First-principles data

ordered In0.2Ga0.8P0.4As0.6 (space group Imm2, No. 44), biaxial ε_∥ = -3%, (001) plane
functional: PET-OMAD-S (machine-learned potential)
energy relative to the unstrained cell: 13.44 meV/atom
mean in-plane stress, positive in tension: -3.265 GPa

Ag8Al3Ga3 (space group Pm), Pm order with 67% unlike pairs
functional: PET-OMat-S (machine-learned potential)
formation energy: -0.03 eV per atom

Pd3Pt9Al4 (space group Amm2, No. 38)
functional: DFT (r2SCAN)
density of states within about 0.4 eV of the Fermi level: 0.546 states/eV per atom

ZrCuAl (space group Imma), +1.5% uniaxial strain along [010]
functional: DFT (r2SCAN)
density of states within about 0.2 eV of the Fermi level: 1.093 states/eV per atom
energy relative to the unstrained cell: 2.325 meV/atom
uniaxial stress, positive in tension: 3.114 GPa

ZrTeFI (space group R3m, No. 160), in the ZrTeHI lattice
functional: HSE06+D3(BJ)
calculated smallest direct gap: 0.517 eV
hole mass (harmonic mean over directions): 0.460 m_e

Au5In (space group P4/mmm, No. 123)
functional: AM05
remark: without LO-TO splitting
highest zone-center phonon frequency: 148 cm⁻¹

Mn2O3 (space group R-3, No. 148)
functional: DFT (r2SCAN)
lattice constant a: 10.37 Å
lattice constant c: 25.47 Å
density: 5.304 g/cm³
mean distance to the nearest neighbour: 1.952 Å
shortest distance from Mn to its first shell of neighbours: 1.909 Å
longest distance from Mn to its first shell of neighbours: 2.680 Å
measured: a = 10.304, c = 25.769 Å (diffraction); Mn2O3 (phase not stated): density = 4.89 g/cm³ (298 K)

Co2Pt4AuCu (space group P4mm, No. 99), biaxial ε_∥ = +3%, (110) plane
functional: hybrid DFT (HSE06)
density of states within about 0.2 eV of the Fermi level: 0.376 states/eV per atom
spin polarisation near the Fermi level: -29.98 %
largest spin moment on one atom: 2.441 μB

Hf3Zr2NbN6 (space group P3m1, No. 156)
functional: hybrid DFT (HSE06)
formation energy: -1.66 eV per atom

FeNi2Ga (space group P4/mmm, No. 123), external pressure of 5 GPa
functional: DFT (PBEsol)
density of states within about 0.2 eV of the Fermi level: 0.891 states/eV per atom
mean Fermi velocity: 1.987 10⁵ m/s
spin polarisation near the Fermi level: -75.43 %
largest spin moment on one atom: 2.353 μB
magnetocrystalline anisotropy (positive for an easy axis): 0.072 meV/atom
magnetocrystalline anisotropy per volume (positive for an easy axis): 1.051 MJ/m³

scheelite-type SrMoO4 (space group I41/a, No. 88)
functional: hybrid DFT (HSE06)
mean electron effective mass: 2.35 electron masses

Ti2TaV3C4 (space group P-3m1), at 8 GPa
functional: AM05
net magnetic moment: 0.16 μB per atom

ZrGeSi2O8 (space group P3)
functional: DFT (PBEsol)
calculated smallest direct gap: 4.634 eV

C20H8N2S4 (space group P21/c, No. 14), external pressure of 0.5 GPa
functional: HSE06+D3
lattice constant a: 11.19 Å
lattice constant b: 4.983 Å
lattice constant c: 17.84 Å
density: 1.713 g/cm³
mean distance to the nearest neighbour: 1.271 Å
shortest distance from H to its first shell of neighbours: 1.079 Å
measured: C20H8N2S4 (P21/c): a = 25.72, c = 17.064 Å (single crystal, 173.1 K, single-crystal X-ray diffraction, on the paper's own axes)

K2AgAuS2 (space group Pmmn)
functional: DFT (PBEsol)
energy relative to the P-6m2 order with 0% unlike pairs: 4.854 meV/atom

HfZr2SiC4 (space group P3m1, No. 156), external pressure of 10 GPa
functional: hybrid DFT (HSE06)
volume: 13.9 Å³ per atom

IrRh6In (space group P4/mmm)
functional: DFT (PBEsol)
bulk modulus: 262 GPa

C2Cl4N3P (space group Cmcm, No. 63), external pressure of 1.5 GPa
functional: HSE06+D3
calculated smallest direct gap: 4.801 eV
hole mass (harmonic mean over directions): 1.494 m_e

Fe7Al2 (space group P-3m1), at 10 GPa
functional: PBEsol+SOC
density of states within about 0.2 eV of the Fermi level: 0.948 states/eV per atom
largest spin moment on one atom: 2.177 μB
largest orbital moment on one atom, in size: 0.051 μB

Ag5PdAl9 (space group R3, No. 146), biaxial ε_∥ = +2.4%, (10-10) plane
functional: hybrid DFT (HSE06)
density of states within about 0.4 eV of the Fermi level: 0.245 states/eV per atom

trirutile-type MnSb2O6
functional: DFT (r2SCAN)
remark: not the ground state
density: 6.227 g/cm³
mean distance to the nearest neighbour: 2.012 Å
lattice constant a: 4.719 Å
lattice constant c: 9.446 Å
mean distance from the Mn site to its 6 nearest neighbours: 2.117 Å

Sc3Zr2Co2 (space group C2/m, No. 12), external pressure of 8 GPa
functional: DFT (r2SCAN)
longest distance from Co to its first shell of neighbours: 2.684 Å
change in volume: -7.894 %

W2Fe3As (space group P63/mmc, No. 194), spin-parallel state
functional: DFT (PBEsol)
lattice constant a: 4.760 Å
lattice constant c: 7.525 Å
density: 13.72 g/cm³
mean distance to the nearest neighbour: 2.447 Å

CoPt3 (space group Pm-3m, No. 221)
functional: MS-PBEl
density of states within about 0.2 eV of the Fermi level: 1.360 states/eV per atom
mean Fermi velocity: 3.278 10⁵ m/s
spin polarisation near the Fermi level: -49.19 %
largest spin moment on one atom: 2.185 μB
measured: ordered moment = 1.64 μB (L1_2 ordered, for Co, bulk, chemically ordered, polarized neutron scattering)

VW2Si6 (space group Immm, No. 71)
functional: rev-vdW-DF2
density of states within about 0.2 eV of the Fermi level: 0.306 states/eV per atom

ScGaCl6 (space group C2)
functional: rev-vdW-DF2
remark: without LO-TO splitting
highest zone-center phonon frequency: 332 cm⁻¹

Cr2SnC (space group R3m, No. 160)
functional: DFT (r2SCAN)
density: 7.169 g/cm³
mean distance to the nearest neighbour: 2.260 Å
lattice constant a: 3.090 Å
lattice constant c: 19.72 Å
mean distance from the Sn site to its 12 nearest neighbours: 2.977 Å

Rb2SiH6 (space group Fm-3m, No. 225)
functional: hybrid DFT (HSE06)
calculated band gap: 3.16 eV

Pb2CaNP (space group P4/mmm, No. 123)
functional: DFT (PBEsol)
formation energy: 0.01 eV per atom

AgBC4N4 (space group P-43m), at 3 GPa
functional: GLLB-SC
remark: doubtful
hole mass (harmonic mean over directions): 3.716 m_e

Ta4Re (space group I4/m, No. 87), external pressure of 5 GPa
functional: DFT (PBEsol)
calculated band gap: 0.00 eV

MnFe2Al (space group I4/mmm)
functional: DFT (PBEsol)
remark: doubtful
formation energy: -0.21 eV per atom